DFT results

- monoclinic KNa(NO2)2 (C2/m, No. 12), compare: mixture: RPBE RPBE equilibrium volume 18.27 Å³ per atom, energy of formation E_f at the RPBE level -0.818 eV per atom
- NiAs-type rhodium monotelluride, compare: structure: RPBE RPBE equilibrium volume 20.77 Å³ per atom, energy of formation E_f at the RPBE level -0.260 eV per atom [experiment: volume 19.51 Å³/atom (diffraction)]
- trigonal CuZr3Te6 (P31m, No. 157), compare: mixture: RPBE RPBE equilibrium volume 40.01 Å³ per atom, energy of formation E_f at the RPBE level -0.780 eV per atom
- cubic Li2AuSb (F-43m, No. 216), compare: mixture: RPBE RPBE equilibrium volume 18.63 Å³ per atom, energy of formation E_f at the RPBE level -0.524 eV per atom [experiment: volume 16.71 Å³/atom (diffraction)]
- TlSe-type InGaTe2, compare: elements: RPBE RPBE equilibrium volume 33.65 Å³ per atom, energy of formation E_f at the RPBE level -0.311 eV per atom
- tetragonal LiSn2 (P4/mmm, No. 123), compare: mixture: RPBE RPBE equilibrium volume 24.35 Å³ per atom, energy of formation E_f at the RPBE level -0.171 eV per atom
- cubic Li2PtBi (F-43m, No. 216), compare: mixture: RPBE RPBE equilibrium volume 18.22 Å³ per atom, energy of formation E_f at the RPBE level -0.505 eV per atom
- cubic calcium hexafluorozirconate (Fm-3m, No. 225), compare: mixture: RPBE RPBE equilibrium volume 20.68 Å³ per atom, energy of formation E_f at the RPBE level -3.787 eV per atom
- orthorhombic ZnAl2 (Pnma, No. 62), compare: mixture: RPBE RPBE equilibrium volume 16.58 Å³ per atom, energy of formation E_f at the RPBE level 0.031 eV per atom
- NiHg (Pm-3m), compare: mixture: RPBE RPBE equilibrium volume 16.15 Å³ per atom, energy of formation E_f at the RPBE level 0.379 eV per atom [experiment: NiHg (P4/mmm): volume 13.99 Å³/atom (diffraction)]
- trigonal K3NaB3N3 (P3, No. 143), compare: mixture: RPBE RPBE equilibrium volume 37.84 Å³ per atom, energy of formation E_f at the RPBE level -0.652 eV per atom
- rhombohedral Sn2AsS (R-3m, No. 166), compare: mixture: RPBE RPBE equilibrium volume 25.25 Å³ per atom, energy of formation E_f at the RPBE level -0.112 eV per atom